Calculations on C substituting for O (site 1 of 3) in BaTiO3 (space group Pmm2) (under +1.5% of biaxial strain in the (100) plane, 8.33% C) with GGA-PBEsol yield a cell parameter a of 4.006 Å, a cell parameter along the b axis of 4.019 Å, a unit-cell edge length c of 4.097 Å, a doped-site bond distance d_avg, averaged over the 2 nearest neighbours of 2.090 Å and a change in average atomic volume of 2.179 %. With r²SCAN, we obtain for a neutral C interstitial in Hf5C4N (space group R-3m) (30-atom cell) a density of states N(E) averaged over approximately E_F ± 0.4 eV of 0.189 states/eV per atom. With rSCAN, we obtain for a neutral V_{Co} center in CoAs2 (cobalt diarsenide) (space group P-1, triclinic) (simulation box of 36 atoms) a computed electronic gap between occupied and empty levels of 0.000 eV. With LAK, we obtain for a (101)-oriented slab of TiO2 (titanium(IV) oxide) (approximately 10 Å thick) an electron affinity χ of 4.52 eV. Calculations on rocksalt lead monoselenide(110) (space group Fm-3m, cubic) (6.5 Å slab) with revPBE yield a computed band gap of 0.00 eV. Experiment gives bulk PbSe (Fm-3m) a band gap of 0.26 eV (295 K, optical absorption edge). Calculations on O4RuW(100) (space group Cmmm, orthorhombic) (3.4 Å slab) with GGA-PBE yield a specific surface energy of 1.93 J m⁻². Calculations on an In_{Tl} center in B32 sodium thallide (25% In doping) with GGA-PBEsol yield a doped-site bond distance d_avg, averaged over the 8 nearest neighbours of 3.214 Å and a change in average atomic volume of -1.784 %. Calculations on a Ge_{Ga} center (site 2 of 5) in AsGa5P4 (space group Cm, monoclinic) (substitution level 1/15) with rSCAN (remark: doubtful: it includes the strain energy of another functional's geometry) yield a substitution energy of 1.99 eV.